First-principles data

CdCl2-type Cl2Ni (R-3m, no. 166) / rev-vdW-DF2 / density 3.722 g/cm³ / mean distance to the nearest neighbour 2.383 Å / lattice constant a 3.448 Å / lattice constant c 16.84 Å / mean distance from the Cl site to its 3 nearest neighbours 2.383 Å [lab value: density 3.55 g/cm³, a = 3.481, c = 17.3 Å (CdCl2 type, 298 K)]
Cu3Ru2 (R-3m, no. 166) / SevenNet-l3i5 (machine-learned potential) / volume 13.0 Å³ per atom
4H-CSi, biaxially strained by -0.8% in the (0001) plane / GFN1-xTB (tight binding) / volume 11.1 Å³ per atom [lab value: unstrained CSi (R3m): volume 10.36 Å³/atom (diffraction)]
Li13Sn5 (P-3m1, no. 164), ε_[1-100] = -1.6%, uniaxial / r²SCAN / lattice constant a 4.636 Å / lattice constant c 17.03 Å / density 3.545 g/cm³ / mean distance to the nearest neighbour 2.793 Å / shortest distance from Li to its first shell of neighbours 2.762 Å / longest distance from Li to its first shell of neighbours 3.402 Å [lab value: unstrained Li13Sn5 (P-3m1): a = 4.7, c = 17.12 Å (diffraction), density 3.46 g/cm³]
Al3Cu (P4/mmm, no. 123) / PBEsol / formation energy -0.10 eV per atom
Ge2PbSn (R3m, no. 160), ε_[0001] = -0.5%, uniaxial / MACE-MPA-0 (machine-learned potential) / volume 30.2 Å³ per atom
Hf2O8SiZr (P2, no. 3) / PBE / formation energy -3.21 eV per atom
Hf2KO6Y (P4/mmm, no. 123) / r²SCAN / mean electron effective mass 0.53 electron masses